First-principles data

Boltzmann equation in PET-MAD, on a structure that the potential relaxed and DFT didn't gives Al4GaN5 in R3m, No. 160 (temperature: 300, grain: 20) a relative weight of the Wigner coherence term in κ_lat at 300 K (BTE with an ML interatomic potential) of 0.57 %, a 4-phonon scattering normalised by total scattering for heat-transporting modes at 300 K (phonon Boltzmann equation, MLFF) of 2.0 %, a mean free path above which phonons carry half of the heat at 300 K (Boltzmann transport, machine-learned potential) of 144.1 nm, an a-axis lattice thermal conductivity at 300 K (BTE, machine-learned potential) of 169.98 W/(m K), a phononic thermal conductivity κph parallel to the crystallographic b axis at 300 K from the BTE with a machine learning potential (MLP) of 169.98 W/(m K) and a lattice thermal conductivity along the c axis at 300 K (BTE, MLIP) of 68.59 W/(m K). Boltzmann equation in PET-MAD, on a structure that the potential relaxed and DFT didn't predicts that lithium metagallate in I-42d, No. 122 (temperature: 300) has a relative weight of the Wigner coherence term in κ_lat at 300 K (BTE with an ML interatomic potential) of 1.06 %, a 4-phonon scattering normalised by total scattering for heat-transporting modes at 300 K (phonon Boltzmann equation, MLFF) of 4.7 %, a mean free path above which phonons carry half of the heat at 300 K (Boltzmann transport, machine-learned potential) of 69.0 nm, an a-axis lattice thermal conductivity at 300 K (BTE, machine-learned potential) of 18.81 W/(m K), a phononic thermal conductivity κph parallel to the crystallographic b axis at 300 K from the BTE with a machine learning potential (MLP) of 18.81 W/(m K) and a lattice thermal conductivity along the c axis at 300 K (BTE, MLIP) of 26.64 W/(m K). In experiments on LiGaO2 (Pna21), the thermal conductivity is 17 W/(m K) (single crystal, 295 K, 3-omega). Boltzmann equation in PET-OMat, on a structure that the potential relaxed and DFT didn't predicts that Cu2BeO3 in I-4m2 (temperature: 300) has a relative weight of the Wigner coherence term in κ_lat at 300 K (BTE with an ML interatomic potential) of 1.00 %, a 4-phonon scattering normalised by total scattering for heat-transporting modes at 300 K (phonon Boltzmann equation, MLFF) of 7.0 %, a mean free path above which phonons carry half of the heat at 300 K (Boltzmann transport, machine-learned potential) of 73.5 nm, an a-axis lattice thermal conductivity at 300 K (BTE, machine-learned potential) of 33.62 W/(m K), a phononic thermal conductivity κph parallel to the crystallographic b axis at 300 K from the BTE with a machine learning potential (MLP) of 33.62 W/(m K) and a lattice thermal conductivity along the c axis at 300 K (BTE, MLIP) of 21.16 W/(m K). Boltzmann equation in PET-MAD, on a structure that the potential relaxed and DFT didn't predicts that As5In7S3 in Cm, No. 8 (temperature: 300, grain: 50) has a relative weight of the Wigner coherence term in κ_lat at 300 K (BTE with an ML interatomic potential) of 1.43 %, a 4-phonon scattering normalised by total scattering for heat-transporting modes at 300 K (phonon Boltzmann equation, MLFF) of 14.0 %, a mean free path above which phonons carry half of the heat at 300 K (Boltzmann transport, machine-learned potential) of 177.0 nm, an a-axis lattice thermal conductivity at 300 K (BTE, machine-learned potential) of 7.28 W/(m K), a phononic thermal conductivity κph parallel to the crystallographic b axis at 300 K from the BTE with a machine learning potential (MLP) of 7.41 W/(m K) and a lattice thermal conductivity along the c axis at 300 K (BTE, MLIP) of 5.80 W/(m K). Boltzmann equation in PET-MAD, on a structure that the potential relaxed and DFT didn't predicts that Al2NaO4Tl in Pbca, No. 61 (temperature: 300) has a relative weight of the Wigner coherence term in κ_lat at 300 K (BTE with an ML interatomic potential) of 41.95 %, a 4-phonon scattering normalised by total scattering for heat-transporting modes at 300 K (phonon Boltzmann equation, MLFF) of 9.9 %, a mean free path above which phonons carry half of the heat at 300 K (Boltzmann transport, machine-learned potential) of 3.8 nm, an a-axis lattice thermal conductivity at 300 K (BTE, machine-learned potential) of 2.00 W/(m K), a phononic thermal conductivity κph parallel to the crystallographic b axis at 300 K from the BTE with a machine learning potential (MLP) of 1.76 W/(m K) and a lattice thermal conductivity along the c axis at 300 K (BTE, MLIP) of 1.94 W/(m K). Boltzmann equation in PET-MAD, on a structure that the potential relaxed and DFT didn't predicts that MgO4Zn3 in P-43m, No. 215 (temperature: 300, grain: 20) has a relative weight of the Wigner coherence term in κ_lat at 300 K (BTE with an ML interatomic potential) of 1.39 %, a 4-phonon scattering normalised by total scattering for heat-transporting modes at 300 K (phonon Boltzmann equation, MLFF) of 8.4 %, a mean free path above which phonons carry half of the heat at 300 K (Boltzmann transport, machine-learned potential) of 159.3 nm, an a-axis lattice thermal conductivity at 300 K (BTE, machine-learned potential) of 38.75 W/(m K), a phononic thermal conductivity κph parallel to the crystallographic b axis at 300 K from the BTE with a machine learning potential (MLP) of 38.75 W/(m K) and a lattice thermal conductivity along the c axis at 300 K (BTE, MLIP) of 38.75 W/(m K). Boltzmann equation in PET-MAD, on a structure that the potential relaxed and DFT didn't predicts that K4Zn9Sb14 in R3m (temperature: 300) has a relative weight of the Wigner coherence term in κ_lat at 300 K (BTE with an ML interatomic potential) of 13.00 %, a 4-phonon scattering normalised by total scattering for heat-transporting modes at 300 K (phonon Boltzmann equation, MLFF) of 12.0 %, a mean free path above which phonons carry half of the heat at 300 K (Boltzmann transport, machine-learned potential) of 42.3 nm, an a-axis lattice thermal conductivity at 300 K (BTE, machine-learned potential) of 1.09 W/(m K), a phononic thermal conductivity κph parallel to the crystallographic b axis at 300 K from the BTE with a machine learning potential (MLP) of 1.09 W/(m K) and a lattice thermal conductivity along the c axis at 300 K (BTE, MLIP) of 1.31 W/(m K). Boltzmann equation in PET-MAD, on a structure that the potential relaxed and DFT didn't predicts that Bi2RbSb7SnSr10 in Iba2, No. 45 (temperature: 300) has a relative weight of the Wigner coherence term in κ_lat at 300 K (BTE with an ML interatomic potential) of 50.57 %, a 4-phonon scattering normalised by total scattering for heat-transporting modes at 300 K (phonon Boltzmann equation, MLFF) of 12.9 %, a mean free path above which phonons carry half of the heat at 300 K (Boltzmann transport, machine-learned potential) of 12.2 nm, an a-axis lattice thermal conductivity at 300 K (BTE, machine-learned potential) of 0.37 W/(m K), a phononic thermal conductivity κph parallel to the crystallographic b axis at 300 K from the BTE with a machine learning potential (MLP) of 0.35 W/(m K) and a lattice thermal conductivity along the c axis at 300 K (BTE, MLIP) of 0.41 W/(m K). Boltzmann equation in PET-MAD, on a structure that the potential relaxed and DFT didn't gives B2GaLaO6 in R-3, No. 148 (temperature: 300) a relative weight of the Wigner coherence term in κ_lat at 300 K (BTE with an ML interatomic potential) of 24.24 %, a 4-phonon scattering normalised by total scattering for heat-transporting modes at 300 K (phonon Boltzmann equation, MLFF) of 10.2 %, a mean free path above which phonons carry half of the heat at 300 K (Boltzmann transport, machine-learned potential) of 2.8 nm, an a-axis lattice thermal conductivity at 300 K (BTE, machine-learned potential) of 2.22 W/(m K), a phononic thermal conductivity κph parallel to the crystallographic b axis at 300 K from the BTE with a machine learning potential (MLP) of 2.22 W/(m K) and a lattice thermal conductivity along the c axis at 300 K (BTE, MLIP) of 1.54 W/(m K). Boltzmann equation in PET-OMat, on a structure that the potential relaxed and DFT didn't predicts that Hf3Nd4O12 in R-3, No. 148 (temperature: 300) has a relative weight of the Wigner coherence term in κ_lat at 300 K (BTE with an ML interatomic potential) of 26.86 %, a 4-phonon scattering normalised by total scattering for heat-transporting modes at 300 K (phonon Boltzmann equation, MLFF) of 13.9 %, a mean free path above which phonons carry half of the heat at 300 K (Boltzmann transport, machine-learned potential) of 8.6 nm, an a-axis lattice thermal conductivity at 300 K (BTE, machine-learned potential) of 2.72 W/(m K), a phononic thermal conductivity κph parallel to the crystallographic b axis at 300 K from the BTE with a machine learning potential (MLP) of 2.72 W/(m K) and a lattice thermal conductivity along the c axis at 300 K (BTE, MLIP) of 1.66 W/(m K). Boltzmann equation in PET-MAD, on a structure that the potential relaxed and DFT didn't predicts that Mg2P2Ra in P-3m1, No. 164 (temperature: 300, grain: 50) has a relative weight of the Wigner coherence term in κ_lat at 300 K (BTE with an ML interatomic potential) of 1.84 %, a 4-phonon scattering normalised by total scattering for heat-transporting modes at 300 K (phonon Boltzmann equation, MLFF) of 12.4 %, a mean free path above which phonons carry half of the heat at 300 K (Boltzmann transport, machine-learned potential) of 11.8 nm, an a-axis lattice thermal conductivity at 300 K (BTE, machine-learned potential) of 4.98 W/(m K), a phononic thermal conductivity κph parallel to the crystallographic b axis at 300 K from the BTE with a machine learning potential (MLP) of 4.98 W/(m K) and a lattice thermal conductivity along the c axis at 300 K (BTE, MLIP) of 2.55 W/(m K). Boltzmann equation in PET-MAD, on a structure that the potential relaxed and DFT didn't predicts that aluminium trifluoride in Im-3, No. 204 (temperature: 300) has a relative weight of the Wigner coherence term in κ_lat at 300 K (BTE with an ML interatomic potential) of 8.61 %, a 4-phonon scattering normalised by total scattering for heat-transporting modes at 300 K (phonon Boltzmann equation, MLFF) of 7.3 %, a mean free path above which phonons carry half of the heat at 300 K (Boltzmann transport, machine-learned potential) of 8.1 nm, an a-axis lattice thermal conductivity at 300 K (BTE, machine-learned potential) of 13.83 W/(m K), a phononic thermal conductivity κph parallel to the crystallographic b axis at 300 K from the BTE with a machine learning potential (MLP) of 13.83 W/(m K) and a lattice thermal conductivity along the c axis at 300 K (BTE, MLIP) of 13.83 W/(m K). In experiments on AlF3 (phase not stated), the thermal conductivity is 0.31 W/(m K) (cross-plane, 0.194-0.544 um film on sapphire).